Al2PAs in P3m1, (0001) in-plane biaxial strain of +3.6%; GGA-PBE; V/N: 23.4 Å^3/atom
Nb3Sb in Pm-3n; r²SCAN (remark: doubtful); electron-phonon coupling constant λ: 0.371; electronic mean free path at T = 300 K: 5.271 nm; vs measured: electron–phonon coupling constant 0.3 (A-15, average over Fermi surface, heat capacity)
L12 ScGa3 in Pm-3m; GGA-PBEsol; density of states within about 0.2 eV of the Fermi energy: 0.432 states/eV per atom; direction-averaged Drude plasma frequency: 7.011 eV; orientation-averaged ρλ product: 8.829 10⁻¹⁶ Ω m²
D022 tantalum trialuminide in I4/mmm, at 6 gigapascals; GGA-PBE; density of states within about 0.2 eV of the Fermi energy: 0.151 states/eV per atom; average Fermi velocity: 3.549 10⁵ m/s
Ta3Sb in Pm-3n; r²SCAN; V/N: 18.3 Å^3/atom; vs measured: volume 18.24 Å³/atom (diffraction)
3C-SiC in F-43m; DFT-LDA (remark: doubtful: it includes the strain energy of another functional's geometry); ΔE relative to P63mc (form 1): -0.59 meV atom⁻¹
lithium calcium germanate in I-42m, (001) in-plane biaxial strain of +4.5%; GGA-PBEsol; V/N: 11.2 Å^3/atom; vs measured: unstrained Li2CaGeO4 (I-42m): volume 10.89 Å³/atom (diffraction)
Cu in Fm-3m, at 1.5 GPa; PET-OMat-S (machine-learned potential); V/N: 11.7 Å^3/atom; vs measured: Cu (Fm-3m) at ambient pressure: volume 11.58 Å³/atom (diffraction)
AuIn2 in Fm-3m, (001) in-plane biaxial strain of -0.8%; r²SCAN; density of states within about 0.2 eV of the Fermi energy: 0.327 states/eV per atom; average Fermi velocity: 12.13 10⁵ m/s; strain energy: 0.184 meV atom⁻¹; ⟨σ∥⟩ (tension positive): -0.402 GPa
CdZnSeTe in P3m1; Stillinger-Weber (force field); V/N: 27.8 Å^3/atom
breithauptite (NiSb) in P63/mmc; MACE-MPA-0 (machine-learned potential); Hill-averaged shear modulus GH: 57.28 GPa; isotropic Young's modulus in the Voigt–Reuss–Hill (VRH) scheme: 146.1 GPa; c11: 185.6 GPa; c12: 90.00 GPa; c13: 62.69 GPa; c33: 178.1 GPa
D022 TiAl3 in I4/mmm; rev-vdW-DF2; formation energy per atom: -0.41 eV/atom; vs measured: formation enthalpy -146.4 kJ/mol (DO22, 298 K)